Calculated properties

formula	space group	system	expt.	functional	remark	result
Co2B	I4/mcm	-	volume = 8.85 Å³/atom (diffraction)	MACE-MPA-0 (machine-learned potential)	-	atomic volume 8.6 A^3/atom
Ti6AuGa5	Immm	(001) surface, 5.9 Å film	-	r2SCAN+SOC	-	E_vac − E_F 4.04 eV
Ti3TaC4	Cmmm	Sc_Ti (site 1 of 2), substitution level 1/12	-	SevenNet-0 (machine-learned potential)	-	substitution energy E_sub 0.65 eV
Ga2SeTe2	Cc	As_Se, substitution level 1/6	-	LDA	-	total spin moment m_s of the cell 1 Bohr magnetons; highest spin magnetic moment among all atomic sites 0.739 Bohr magnetons
GaAu4Hf	Cmmm	-	-	HSE06	-	theoretical energy band gap 0.00 eV
SnCdAsSb (010) surface	Cc	17.9 Å thick	-	r2SCAN+D3(BJ)-ATM	-	IP 4.94 eV
NiBaSi	P4/nmm	-	-	WC	-	average DOS within approximately ±0.2 eV of the Fermi level 0.707 states/eV per atom
AlPdLu (10-10) surface	P-62m	18.6 Å thick	-	r2SCAN	-	E_vac − E_F 3.37 eV
Au3Pt	Pmm2	Pd_Au (site 1 of 3), substitution level 1/24	-	PBEsol	-	average DOS within approximately ±0.4 eV of the Fermi level 0.472 states/eV per atom
Ca3SiO5	P63mc	Cl_O (site 3 of 3), substitution level 1/20	-	WC	doubtful: it includes the strain energy of another functional's geometry	substitution energy E_sub 4.97 eV
ordered Mg0.125Zn0.875S0.125Se0.875	Cm	Cu_Zn (site 5 of 5), x_Cu = 7.14%	-	LDA	doubtful	total spin moment m_s of the cell 0.365 Bohr magnetons; highest spin magnetic moment among all atomic sites 0.107 Bohr magnetons
Ni8In	I4/mmm	(100) surface, 7.6 Å film	-	r2SCAN	-	average DOS within approximately ±0.2 eV of the Fermi level 1.172 states/eV per atom; spin polarization ratio near the Fermi energy -68.67 %; highest spin magnetic moment among all atomic sites 0.842 Bohr magnetons
CoRh2Ru (11-20) surface	R-3m	7.9 Å thick	-	vdW-DF	-	average DOS within approximately ±0.2 eV of the Fermi level 1.421 states/eV per atom; spin polarization ratio near the Fermi energy -12.86 %; highest spin magnetic moment among all atomic sites 1.835 Bohr magnetons
ordered Mg0.25Zn0.75Ge0.5Si0.5O3	P1	-	-	MACE-MPA-0+D3(BJ) (machine-learned potential)	-	bulk modulus B_0 67 GPa
SnAg7Au3	P3m1	neutral V_Ag (next to 7 Ag, 2 Au and 2 Sn), 33-site supercell	-	optB88-vdW	-	average DOS within approximately ±0.4 eV of the Fermi level 0.291 states/eV per atom
MoSSe	Pmma	sheet, 1 layer	-	LDA	-	theoretical smallest direct gap 1.637 eV
Ca3Sr4 (101) surface	I4/mmm	9.1 Å thick	-	r2SCAN	-	E_vac − E_F 2.60 eV
GaCuHfSc (110) surface	F-43m	9.2 Å thick	-	vdW-DF	-	E_vac − E_F 3.63 eV
PdAu2Sn3	R-3c	Ga substituting for Sn, 16.7% Ga	-	r2SCAN	-	unit-cell parameter a 7.239 Å; c-axis lattice parameter 16.89 Å; average nearest-neighbor distance at the 6-coordinate dopant site 2.694 Å; change in average atomic volume -2.869 %
D022 NbPd3	I4/mmm	W substituting for Nb, 1 in 9	-	PBEsol	-	average DOS within approximately ±0.4 eV of the Fermi level 0.515 states/eV per atom
Al8Ni4Co3Mn	I4/mmm	-	-	rVV10	-	atomic volume 12.0 A^3/atom
YTe2	P4/nmm	neutral Te-on-Y antisite, 24-atom cell	-	SOGGA	doubtful: the cell's symmetry or starting geometry may have kept it from a lower structure	average DOS within approximately ±0.4 eV of the Fermi level 0.329 states/eV per atom
CrNb2Ti8Sb5	C2	-	-	r2SCAN	-	unit-cell parameter a 11.74 Å; cell parameter along the b axis 10.47 Å; c-axis lattice parameter 5.311 Å
Pt4AuSn	P21/m	Ag substituting for Pt (next to 1 Au, 10 Pt and 1 Sn), 1 in 16	-	r2SCAN	-	average DOS within approximately ±0.4 eV of the Fermi level 0.451 states/eV per atom